When Co (Fm-3m) (no spin) is calculated with GGA-PBEsol, the volume is 10 Å³ per atom. As measured, Co (Fm-3m) has a volume of 11.17 Å³/atom (diffraction).